Simulation summary

Task: estimate the r²SCAN result for Pd5Si2F2 (space group P-1).
Answer: volume 14.5 Å³/atom

Task: estimate the r²SCAN result for W5N6 (space group P6322).
Answer: volume 10.5 Å³/atom

Q: What does r²SCAN give for Sc9C2S8 (space group P-1)?
A: The volume is 17.4 Å³/atom.

Q: What does HSE give for NiMo2O6 (space group Pbcn)?
A: The volume is 10.8 Å³/atom.

Q: What does r²SCAN give for Co4CuC4 (space group P-3m1)?
A: The volume is 10.3 Å³/atom.

Task: estimate the HSE06+D3 result for GeSi2Te5 (space group P21/c).
Answer: volume 29.8 Å³/atom

Q: What does optB86b-vdW give for CuTe2Cl (space group P21/c)?
A: The volume is 27.1 Å³/atom.
Experimentally, CuTe2Cl (P21/c) has a volume of 27.39 Å³/atom (diffraction).

Task: estimate the r²SCAN result for MgWAg2 (space group P4/nmm).
Answer: volume 17.2 Å³/atom

Task: estimate the r²SCAN+rVV10 result for Sc(AsF6)F2 (space group C2/m).
Answer: volume 16.1 Å³/atom

Task: estimate the r²SCAN result for CaGaSb2 (space group P21/c).
Answer: volume 28.5 Å³/atom

Q: What does r²SCAN+rVV10 give for GaGe2As (space group I-42d)?
A: The volume is 22.9 Å³/atom.

Q: What does r²SCAN+rVV10 give for Au3SeF (space group R3m)?
A: The volume is 20.6 Å³/atom.

Q: What does r²SCAN give for Ti4MnAl3 (space group P4/mmm)?
A: The volume is 16.2 Å³/atom.

Q: What does r²SCAN give for ZrTiVMn3 (space group P-3m1)?
A: The volume is 15.3 Å³/atom.

Q: What does r²SCAN+rVV10 give for BiTa2S7 (space group Pm)?
A: The volume is 21.9 Å³/atom.

Task: estimate the r²SCAN+rVV10 result for SnRu2Se4 (space group C2/m).
Answer: volume 20.3 Å³/atom

Task: estimate the r²SCAN result for ZnHfO3 (space group R3c).
Answer: volume 11.5 Å³/atom

Task: estimate the r²SCAN result for Mo3B (space group P-31m).
Answer: volume 13.8 Å³/atom

Q: What does r²SCAN give for Co3B (space group Cmcm)?
A: The volume is 9.2 Å³/atom.
Experimentally, Co3B (Pnma) has a volume of 9.54 Å³/atom (diffraction).

Q: What does r²SCAN give for Zn3In2N4 (space group I-4)?
A: The volume is 14.3 Å³/atom.

Task: estimate the r²SCAN+U result for CuMnSbO4F2 (space group Pna21).
Answer: volume 11.1 Å³/atom

Q: What does r²SCAN give for Ca4YAl5O10 (space group P21/c) (no spin)?
A: The volume is 12.6 Å³/atom.

Q: What does r²SCAN give for C11b MoGe2?
A: The volume is 15.0 Å³/atom.
When MoGe2 (Pnma) is measured, the volume is 15.65 Å³/atom (diffraction).

Task: estimate the r²SCAN+U result for HfVO3 (space group R-3).
Answer: volume 11.8 Å³/atom